Simulation summary

compound  space group  system  functional  remark  result  experiment
RuCu3Al6  P3m1  -  r2SCAN  -  a 4.124 Å; c-axis lattice parameter 10.08 Å; D_calc 5.075 g/cm3; mean nearest-neighbour (NN) spacing 2.475 Å; shortest Ru–neighbor distance in the first coordination shell 2.429 Å; longest center-to-vertex distance in the Ru coordination polyhedron 2.835 Å  -
Y4IrO3  Cmmm  -  SevenNet-0 (machine-learned potential)  without LO-TO splitting  ω_max(Γ) 343 cm-1  -
Sc2In2As3F3  C2  cell parameters taken from Sc2In2P3F3  PBEsol  -  absorption edge at α = 10 μm⁻¹ 1.313 eV; reflectance (589 nm) 42.48 %; real part of the complex refractive index at 589 nm 3.677; imaginary refractive index (589 nm) 1.922; real part of the complex refractive index at 193 nm 1.328; imaginary refractive index (193 nm) 1.665  -
TiMnTe4  P-3m1  -  PBEsol+DMFT  -  max. long-lived d moment (PM state) 2.907 μB; max. d-shell μ_inst 3.175 μB  -
spinel ZnGa2O4  -  uniaxial [001] strain of +0.8%  r2SCAN  -  average electron effective mass 0.26 m_e  -
Cs2PbHfSe4  P2/m  -  PBEsol  -  B0 38 GPa  -
ScZr2As  Cmcm  -  PBEsol  without LO-TO splitting  ω_max(Γ) 245 cm-1  -
Pb4Sb6S13  P1  at 1 GPa  HISS+SOC  -  theoretical minimum direct band gap 1.651 eV  -
C16H10HgN4O2  P-1  -  r²SCAN+D3(BJ)  -  a 4.577 Å; b 7.325 Å; c-axis lattice parameter 10.73 Å; D_calc 2.418 g/cm3; mean nearest-neighbour (NN) spacing 1.197 Å; shortest C–neighbor distance in the first coordination shell 1.082 Å  a = 4.555, b = 7.537, c = 10.635 Å (single crystal, 85 K, single-crystal X-ray diffraction, on the paper's own axes)
SrTi3O7  P21/m  +1% uniaxial strain along [100]  GW (G₀W₀@HSE06)  -  theoretical minimum direct band gap 5.067 eV  -
CS2  Cmce  external pressure of 1 GPa  GW (G₀W₀@r²SCAN)  -  theoretical bandgap 5.4 eV  -
CdGa3  Cmmm  -  BEEF-vdW  -  theoretical bandgap 0.0 eV  -
In5AlP4Sb2  Cm  uniaxial [010] strain of -0.5%  r2SCAN  -  V/N 28 Å³/atom  -
AgIn3As2Te2  P-4m2  -  LDA  -  V/N 30 Å³/atom  -
C6H6N2O5  P2_1/c  external pressure of 1 GPa  HSE06+D3  -  longest center-to-vertex distance in the N coordination polyhedron 1.277 Å; change in cell volume -5.948 %  -
Sn4GeTe5  I4  -  r2SCAN  -  harmonic average of the effective mass of holes over crystal directions 0.113 m_e  -
TiNb2AlC2  P6_3/mmc  -  HISS  -  B0 223 GPa  -
AgGaSe2O8  C2/m  +3.6% uniaxial strain along [001], other dimensions held  r2SCAN  -  theoretical bandgap 1.8 eV  -
WCo12  Im-3  -  PBEsol  -  V/N 11 Å³/atom  -
CuP2WSe6  C2  -  r²SCAN+rVV10  doubtful: a missing or small moment may come from starting with too little spin, or none  mean W-site bond distance (CN = 6) 2.552 Å  -
NpAsS  P4/nmm  biaxially strained by +1% in the (001) plane  PBEsol  -  theoretical bandgap 0.0 eV  -
CdZnPbO4  P2/m  cell parameters taken from CdZnSnO4  HSE06  -  absorption edge at α = 10 μm⁻¹ 3.163 eV; reflectance (589 nm) 15.65 %; real part of the complex refractive index at 589 nm 2.309; imaginary refractive index (589 nm) 0.015; real part of the complex refractive index at 193 nm 2.278; imaginary refractive index (193 nm) 0.632  -
Nb4Mo2C3  P3m1  -  PET-OMat-S (machine-learned potential)  -  second-order elastic constant C44 74.12 GPa; ν (Hill average) 0.310; vL (polycrystal) 6.652 km/s; polycrystalline transverse sound velocity 3.491 km/s; elastic-constant Debye temperature TD 485.9 K  -
Mg2Cd3ZnO6  P2/m  uniaxial [010] strain of -1%  r2SCAN  -  longest center-to-vertex distance in the O coordination polyhedron 2.544 Å; average transverse strain 0.311 %  -